Formula & Space group & System & experiment & Functional & Result \\
\hline
BaCd₂P₂ & P3̄m1, no. 164 & biaxial ε_∥ = -3%, (112̄0) plane & unstrained BaCd2P2 (P-3m1): a = 4.402 Å (powder, Guinier X-ray diffraction) & r²SCAN & unit cell dimension a 4.348 Å; lattice parameter c 7.373 Å; ρ_calc 5.697 g/cm3; mean nearest-neighbour (NN) spacing 2.728 Å; smallest first-neighbour distance of cadmium 2.619 Å; d_max from Cd to its first coordination shell 2.714 Å \\
O₅PV & P4₂/mbc, no. 135 & -1% [001] uniaxial strain & - & GGA-PBEsol & calculated band gap 1.8 eV \\